Computed values

(100)-oriented Na2BaSiSe4 surface (I-42m, tetragonal), 7.4 Å film; HSE06; surface energy γ: 0.30 J/m^2
(010)-oriented Bi2Se2Te surface (Immm, orthorhombic), 8.7 Å film; r2SCAN+rVV10; IP: 5.37 eV
IrRhAl2 (Fm-3m, cubic); r²SCAN; density of electronic states g(E) within roughly 0.2 eV on either side of the Fermi level: 0.305 states/eV per atom; average band velocity magnitude at E_F: 4.646 10⁵ m/s
ordered Mo0.75W0.25 (Fm-3m, cubic); EAM (force field); modulus of rigidity (Hill average): 131.8 GPa; polycrystalline Young's modulus (Hill): 344.9 GPa; mixing energy relative to Mo and W in the Im-3m structure: 1.707 meV per atom; VRH Poisson's ratio: 0.308; longitudinal sound speed in the polycrystalline material: 6.188 km s⁻¹; S-wave velocity of the polycrystalline material: 3.257 km s⁻¹
BaMgSeSO8 (R3); HSE06; ΔH_f: -1.94 eV atom⁻¹
MnNiZn6 (P4/mmm, tetragonal); PBEsol+DMFT; calculated electronic band gap: 0.00 eV
(100)-oriented Au2Cu2Sn surface (P4/mbm, tetragonal), 6.9 Å film; PBEsol; surface energy γ: 0.97 J/m^2
TiVC (R3m), (11-20) surface, 6.0 Å film; v2-sregTM; density of electronic states g(E) within roughly 0.2 eV on either side of the Fermi level: 0.784 states/eV per atom
Ti3Ta2C4 (C2/m), Pb substituting for Ta, 1 in 6; PBEsol; density of electronic states g(E) within roughly 0.4 eV on either side of the Fermi level: 0.322 states/eV per atom
ScBi3Sb2Te9 (P3m1, trigonal), Sn incorporated on the Bi sublattice (Sn(Bi)) (site 3 of 3), 1 in 9; HSE06+D3(BJ) (remark: doubtful: it includes the strain energy of another functional's geometry); substitution energy E_sub: 0.01 eV
La2Fe2GeSi (P4mm, tetragonal); BEEF-vdW; density of electronic states g(E) within roughly 0.4 eV on either side of the Fermi level: 0.903 states/eV per atom
Nb14VPt (P4/mmm), neutral Nb vacancy (site 3 of 5), 32-atom cell, from the pure elements; r2SCAN+D3(BJ); formation enthalpy: 2.21 eV
Hf3NbMo2N6 (R3, rhombohedral), neutral N-site vacancy (V(N)) (site 1 of 2), 48-atom cell, from the pure elements; r²SCAN; formation enthalpy: 3.69 eV
V3Mo2Pd (P4/mmm, tetragonal), neutral Pd-site vacancy (v(Pd)), 24-atom cell, from the pure elements; HSE06 (remark: doubtful: it includes the strain energy of another functional's geometry); formation enthalpy: 2.41 eV
In6AlAs2Sb5 (Cm, monoclinic), neutral In-site vacancy (V(In)) (site 5 of 6), 42-atom cell, from the pure elements; SevenNet-0 (machine-learned potential); formation enthalpy: 1.76 eV
Co3NiB4 (Cm, monoclinic); RPA@r2SCAN; ΔH_f: -0.21 eV atom⁻¹
(110)-oriented RbTlS surface (C2/m, monoclinic), 8.4 Å film; LDA; IP: 3.53 eV
AgAlTe2 (I-42d); B3LYP; calculated widest band gap in the vicinity of the Fermi level: 2.190 eV; calculated gap between the highest occupied and lowest unoccupied levels: 2.190 eV; vs experiment: band gap 2.27 eV (300 K, room-temperature measurement quoted from Tell et al.)
Tc2P3, (100) film, about 10 Å thick, with Sb for the outermost P; PBEsol; density of electronic states g(E) within roughly 0.2 eV on either side of the Fermi level: 0.533 states/eV per atom
Ca6In2O (Fm-3m, cubic), S incorporated on the O sublattice (S(O)), 1 in 4; SevenNet-l3i5 (machine-learned potential); substitution energy E_sub: 2.33 eV
SrCoSi (P4/nmm), (100) surface, 7.7 Å film; HSEsol; density of electronic states g(E) within roughly 0.2 eV on either side of the Fermi level: 0.680 states/eV per atom
(110)-oriented FeCo4Al3 surface (P4/mmm, tetragonal), 4.0 Å film; PBEsol+SOC; surface energy γ: 2.45 J/m^2
In2Ga13Al9N15P9 (P31m, trigonal), close pair; PBEsol; density of electronic states g(E) within roughly 0.4 eV on either side of the Fermi level: 0.110 states/eV per atom
(101)-oriented Ti5Mn4Fe surface (P4/mmm, tetragonal), 8.6 Å film; PBEsol; surface energy γ: 2.72 J/m^2